When Cu2ZnSnO4 (P1) is calculated with r2SCAN, the volume is 12.5 Å³/atom.
When Sc4NbP5 (Immm) is calculated with SevenNet-l3i5 (machine-learned potential), the lowest optical phonon at the zone centre (negative if imaginary) is 54.73 cm⁻¹.
When Cr5B3 (I4/mcm, tetragonal) (+1.5% biaxial strain parallel to (001)) is calculated with HSE06, the density of states within about 0.4 eV of the Fermi level is 0.523 states/eV per atom, the energy relative to the unstrained cell is 8.180 meV/atom and the mean in-plane stress, positive in tension is 9.650 GPa.
When CuInSn2O6 (R3, rhombohedral) (-3% axial strain in the [0001] direction) is calculated with r2SCAN, the mean transverse strain is 0.648 %.
When ZnAlSbS (R3m, rhombohedral) is calculated with r2SCAN, the density is 4.135 g/cm³, the mean distance to the nearest neighbour is 2.423 Å, the lattice constant a is 4.152 Å, the lattice constant c is 19.86 Å and the mean distance from the Zn site to its 4 nearest neighbours is 2.532 Å.
When BeFe2Si (Fm-3m, cubic) (with the lattice vectors of CoFe2Si) is calculated with OFR2, the calculated band gap is 0.00 eV.
We ran EAM (force field) on TiNiCu4Al2 (Pmmm, orthorhombic) (+2% biaxial strain parallel to (010)) and found that its volume is 14.2 Å³/atom.
When C7H8S (P21, monoclinic) (+3.6% biaxial strain parallel to (010)) is calculated with r²SCAN+D3(BJ), the longest distance from H to its first shell of neighbours is 1.348 Å and the strain normal to the (010) plane is -4.033 %.
We ran PBEsol0 on C7H3F2N (P21/m) and found that its calculated band gap is 5.13 eV.
We ran r2SCAN on Y2PtAuGa4Al8 (I4/mmm) (remark: doubtful) and found that its density of states within about 0.4 eV of the Fermi level is 0.178 states/eV per atom.
When FeCo2Si (P4/mmm, tetragonal) (with the lattice vectors of FeCo2Ga) is calculated with r2SCAN, the density of states within about 0.2 eV of the Fermi level is 0.247 states/eV per atom, the mean Fermi velocity is 5.863 10⁵ m/s, the spin polarisation near the Fermi level is 28.65 % and the largest spin moment on one atom is 3.101 μB. Measurements on unstrained FeCo2Si (L2_1 full Heusler, Fm-3m) find an ordered moment of 2.6 μB (for Fe, 300 K, XMCD at L2).
We ran PBEsol on Ga7P2As3Sb2 (Cm) (at 2 GPa) (remark: doubtful: the gap is so narrow that the bands may be inverted) and found that its hole mass (harmonic mean over directions) is 0.213 m_e.
When In2Al3N3P2 (R3m, rhombohedral) is calculated with r2SCAN, the volume is 16.0 Å³/atom.
When Cs2UI6 (P-3m1, trigonal) is calculated with SOGGA11 (remark: doubtful: it includes the strain energy of another functional's geometry), the formation energy is -0.72 eV/atom.
When Cu4AlInS6 (Cm, monoclinic) (-1% axial strain in the [001] direction) is calculated with LDA, the density of states within about 0.4 eV of the Fermi level is 0.502 states/eV per atom.
We ran HSE06 on LiAcFeH6 (P3m1, trigonal) (-1% axial strain in the [0001] direction) and found that its volume is 9.8 Å³/atom.